crystal, symmetry, theory, remark, top optical phonon [cm⁻¹], experiment
orthorhombic Sr2SiS4, Ama2, r2SCAN, without LO-TO splitting, 532, -
trigonal PbB2F8, P-3m1, r2SCAN+rVV10, without LO-TO splitting, 1081, -
trigonal Zn2SrP2, P-3m1, r2SCAN, without LO-TO splitting, 303, "Zn2SrP2 (P-3m1): highest zone-centre phonon 313 cm⁻¹ (film, Raman)"
cubic calcium chloride, Fm-3m, r2SCAN+rVV10, without LO-TO splitting, 205, -
orthorhombic aluminum oxychloride, Pmmn, r2SCAN+rVV10, without LO-TO splitting, 819, -